- CdGe2P2 (space group P1): DFT (r2SCAN) mean atomic volume 23 Å3/atom
- FeReF7 (space group Cm): r²SCAN+U mean atomic volume 14 Å3/atom
- Mo2N (space group I41/amd), no spin: DFT (PBE) mean atomic volume 12 Å3/atom; vs observed: Mo2N (I41/amd): volume 11.76 Å³/atom (diffraction)
- La5OsAl3 (space group P63/mcm): DFT (PBE) mean atomic volume 29 Å3/atom
- MnCl2 (space group P-1): r²SCAN+U+rVV10 mean atomic volume 22 Å3/atom
- LiMnO2 (space group Cmc21): r²SCAN+U+rVV10 mean atomic volume 9 Å3/atom; vs observed: LiMnO2 (Pmmn): volume 9.26 Å³/atom (diffraction)
- TiTe2O6 (space group P21/c): DFT (r2SCAN) mean atomic volume 13 Å3/atom
- ScZrAs (space group I4/mmm): DFT (r2SCAN) mean atomic volume 20 Å3/atom